Crystal, Space group, System, Functional, Remark, Result, experiment
BaLa2O2, I4/mmm, (107) surface, r²SCAN, -, surface energy 0.5 J m-2, -
YScMg₆ intermetallic, "P4/mmm, #123", -, r²SCAN, -, mean atomic volume 24 Å³ per atom, -
erbium tantalate, "C2/c, #15", -, HSE, 4f levels left out, computed bandgap energy 5.8 eV, -
Cu₂GeHgS₃Te, "Cm, #8", -, Boltzmann equation in r2SCAN, -, "wave-like tunneling fraction of the lattice thermal conductivity at 300 K calculated with r2SCAN 7.20 %; κph anisotropy ratio (max/min, 300 K, r2SCAN-BTE) 1.32; lattice contribution to the thermal conductivity along the least conducting axis at 300 K, calculated by solving the BTE with the r²SCAN functional 1.09 W/(m·K); average frequency-normalised phonon broadening at 300 K at the r2SCAN level 4.1 %; average κL at 300 K (BTE, r2SCAN) 1.33 W/(m·K)", -
Sc4GeS3, Cmmm, (201) surface, r²SCAN, -, workfunction 3.2 eV, -
lithium tetracyanoborate, "P4̄3m, #215", -, perturbation theory (r2SCAN), -, high-frequency dielectric constant ε∞ used in the AMSET calculation 2.1, -
rubidium osmium oxide RbOs₂O₆, "Fd3̄m, #227", -, GGA-PBEsol, -, mean atomic volume 14 Å³ per atom, "volume 14.34 Å³/atom (2 K, diffraction)"
zirconium tin oxide ZrSn₄O₁₀, "P1̄, #2", -, r²SCAN, -, computed smallest direct gap 2.55 eV, -